First-principles data

- In3GaP4 (space group P-43m): DFT-LDA mean electron effective mass 0.06 m_e
- LiPN2 (space group I-42d): GGA-PBEsol theoretical band gap 3.6 eV
- BeTe (space group F-43m), at 2 GPa: PET-OMAD-S+D3(BJ) (machine-learned potential) mean lattice thermal conductivity at 300 K 105.9 W/(m K), mean lattice thermal conductivity at 300 K with a single isotope of each element 173.1 W/(m K)
- AgCu2Al (space group P-3m1): RPBE formation energy 0.0 eV/atom
- BeZnS2 (space group P3m1), -2% uniaxial strain along [0001]: PBEsol on HSE06 bands + SOC electron mobility at 300 K (mean over directions) 81.52 cm²/(V s), electron mobility at 300 K (along the stress) 66.95 cm²/(V s), electron mobility at 300 K (across the stress, on average) 88.80 cm²/(V s), hole mobility at 300 K (mean over directions) 52.88 cm²/(V s), hole mobility at 300 K (along the stress) 39.78 cm²/(V s), hole mobility at 300 K (across the stress, on average) 59.43 cm²/(V s)
- Mg2SSe (space group P-4m2): GGA-PBEsol lowest optical phonon at the zone centre (negative if imaginary) 96.65 cm⁻¹, mean lattice thermal conductivity at 300 K 15.59 W/(m K), lattice thermal conductivity across the c axis at 300 K 16.80 W/(m K), lattice thermal conductivity along the c axis at 300 K 13.17 W/(m K), mean lattice thermal conductivity at 300 K with a single isotope of each element 16.52 W/(m K)
- TiRh3 (space group Pm-3m): r2SCAN meta-GGA density of states within about 0.2 eV of the Fermi level 0.817 states/eV per atom, mean Fermi velocity 4.423 10⁵ m/s
- B3 AlAs: GGA-PBEsol bulk modulus 72 GPa; vs lab value: bulk modulus = 77.2 GPa
- Ta3Au (space group Fm-3m): GGA-PBE density of states within about 0.4 eV of the Fermi level 0.881 states/eV per atom, shear modulus (Hill average) 55.27 GPa, Young's modulus (Hill average) 151.7 GPa, highest zone-centre vibration of the computed cell 169.3 cm⁻¹, Poisson's ratio (Hill average) 0.372
- CuPt-ordered InGaP2 (space group R3m): PET-OMAD-S (machine-learned potential) bulk modulus 70 GPa
- rock-salt LaSb (space group Fm-3m), -1% biaxial strain in the (001) plane: DFT-LDA mean Fermi velocity 5.924 10⁵ m/s, energy relative to the unstrained cell 3.598 meV/atom, mean in-plane stress, positive in tension -1.793 GPa
- ZnO (space group F-43m): rigid-ion Morse (force field) volume 12 Å³/atom; vs lab value: ZnO (P63mc): volume = 11.90 Å³/atom (298 K, diffraction)